Q: What does HSE06 with spin-orbit coupling give for BaTiSe3 (Cmc2_1)?
A: The excess of the least direct gap over the band gap by HSE06 with spin-orbit coupling is 0.00 eV and the narrowing of HSE06's band gap by spin-orbit coupling is -0.06 eV.

Q: What does r²SCAN give for La2DyAl (P4/mmm)?
A: The density is 6.58 g/cm³, the energy above competing phases is 59 meV/atom and the states at Fermi level is 0.99 per eV per atom.

Q: What does HSE give for CsBaIrH6 (P6_3mc)?
A: The computed band gap is 4.47 eV.

Q: What does r²SCAN, averaged at 300 K give for 2H-LiNbSe2 (P63/mmc)?
A: The mean hole mass is 0.68 mₑ.

Q: What does r²SCAN give for Co2NiSi6 (P-3m1)?
A: The density is 5.06 g/cm³, the energy above competing phases is -5 meV/atom, the cohesive energy is 5.09 eV/atom and the states at Fermi level is 0.22 per eV per atom.

Q: What does derived from perturbation theory for the dielectric response (r²SCAN) give for Pb2PoTe (R-3m)?
A: The largest principal refractive index is 5.33 and the mean Born charge of Pb is 6.18 e.

Task: estimate the r²SCAN result for CaAuIn2 (Cmcm).
Answer: magnetic moment 0.00 μB per atom

Q: What does r²SCAN give for LiPtAlGe (F-43m)?
A: The formation energy is -0.56 eV per atom.

Task: estimate the r²SCAN result for LiBi2 (I4/mmm).
Answer: formation energy -0.19 eV per atom

Q: What does GGA-PBEsol give for Mg6PdGa2 (P-62m)?
A: The magnetic moment is 0.00 μB per atom.

Q: What does r²SCAN+U give for Li4WO5 (Cm)?
A: The formation energy is -2.36 eV per atom.

Q: What does a learned potential, quasi-harmonic to first order, on a structure that the potential relaxed and DFT didn't give for Li3NiCoO5 (C2/m)?
A: The mean linear thermal expansion at 300 K by a learned potential is 12.9 10⁻⁶/K, the mean linear thermal expansion from 300 to 1000 K by a learned potential is 16.0 10⁻⁶/K, the mean Grüneisen parameter at 300 K by a learned potential is 1.39 and the thermal pressure coefficient at 300 K by a learned potential is 5.12 MPa/K.

Task: estimate the r²SCAN result for NaAu (Pm-3m).
Answer: volume 20.8 Å³ per atom

Q: What does r²SCAN+rVV10 give for NdPtAsO (Pmmn) (remark: 4f moments left out)?
A: The magnetic moment is 0.00 μB per atom.

Q: What does r²SCAN+rVV10, for the best-conducting or the mean polarisation give for Mg2In3Te5 (Immm)?
A: The energy of the lowest plasmon for the best-conducting or the mean polarisation is 14.41 eV.

Q: What does r²SCAN give for K2Si3O7 (R-3m) (remark: without LO-TO splitting)?
A: The highest zone-center phonon is 1106 cm⁻¹.

Measurements on Ba2CaWO6 (I4/m) find a band gap of 3.6 eV (powder, diffuse reflectance).
Task: estimate the G0W0 with spin-orbit coupling result for Ba2CaWO6 (I4/m).
Answer: computed band gap 4.78 eV

Task: estimate the r²SCAN result for KIn(SO4)2 (R-3).
Answer: magnetic moment 0.00 μB per atom

Task: estimate the r²SCAN+rVV10 result for PbIF (Pnma).
Answer: static dielectric constant 25.7

Task: estimate the r²SCAN result for NaLi2Sb (Fm-3m).
Answer: magnetic moment 0.00 μB per atom

Task: estimate the r²SCAN+rVV10 result for YAu2ScO4 (P2/m).
Answer: volume 14.9 Å³ per atom

Q: What does the learned potential PET-MAD, at its own relaxed structure and not DFT's give for BiTiS2 (R-3m)?
A: The volume in a learned potential, at its own relaxed structure is 21.99 Å³ per atom, the formation energy in a learned potential, at its own relaxed structures is -1.116 eV per atom and the energy above rivals in a learned potential, at its own relaxed structures is 18 meV per atom.

Q: What does HSE06+D3 give for Sn(NH2)F (P21/m)?
A: The magnetic moment is 0.00 μB per atom.

Q: What does r²SCAN+rVV10 give for Pb2OSe (Pmmn)?
A: The formation energy is -0.89 eV per atom.

In the lab, BN (hexagonal, AA' stacking, P63/mmc) shows a highest zone-centre phonon of 1366 cm⁻¹ (Raman spectroscopy).
Q: What does r²SCAN+D4, harmonic give for BN (Immm)?
A: The lowest optical phonon at Γ (negative if imaginary) by r2SCAN is 186 cm⁻¹, the highest phonon at Γ without the LO shift by r2SCAN is 1527 cm⁻¹, the lowest phonon among the waves that double the cell (negative if imaginary) by r2SCAN is 113 cm⁻¹, the most imaginary phonon (negative, or 0 if there is none) by r2SCAN is 0 cm⁻¹, the top of the phonon spectrum by r2SCAN is 1636 cm⁻¹ and the mean phonon frequency by r2SCAN is 826 cm⁻¹.

Task: estimate the r²SCAN, from the optical spectrum result for SrPd2Ga (R-3m).
Answer: plasma energy of the free electrons 5.95 eV

Q: What does r²SCAN, with polar phonons by Feynman's polaron give for ordered Mg0.4Zn0.6Se (R3m)?
A: The mass of the electrons' large polaron is 0.172 mₑ and the mass of the holes' large polaron is 1.990 mₑ.

Q: What does r²SCAN, for the best-conducting or the mean polarisation give for Na2Mg11Ga6 (R-3m)?
A: The energy of the lowest plasmon for the best-conducting or the mean polarisation is 12.16 eV.

Task: estimate the HSE result for Li2BeSbH (R3m).
Answer: volume 15.3 Å³ per atom

Task: estimate the r²SCAN+rVV10 result for BaHSBr (R3m).
Answer: magnetic moment 0.00 μB per atom

Q: What does r²SCAN, from the optical spectrum give for CaMgIn6 (P4/mmm)?
A: The plasma energy of the free electrons is 7.57 eV.

Task: estimate the r²SCAN+rVV10 result for YTiSi (P4/nmm).
Answer: density 4.45 g/cm³, energy above competing phases -32 meV/atom and cohesive energy 5.45 eV/atom